| Compound | Symmetry | System | Functional | Volume [Å³ per atom] | lab value |
|---|---|---|---|---|---|
| Nb₆TaTi | Amm2 | - | SevenNet-0 (machine-learned potential) | 18.1 | - |
| ordered Mg₀.₂Cd₀.₈S₀.₄Se₀.₆ | R3m | - | PBEsol+D3 | 26.1 | - |
| AuBaGa₃ | I4mm | - | HISS | 22.5 | - |
| beta-cristobalite O₂Si | I-42d | -2% uniaxial strain along [110] | non-SCC DFTB (tight binding) | 13.8 | unstrained O2Si (P3121): volume = 12.62 Å³/atom (diffraction) |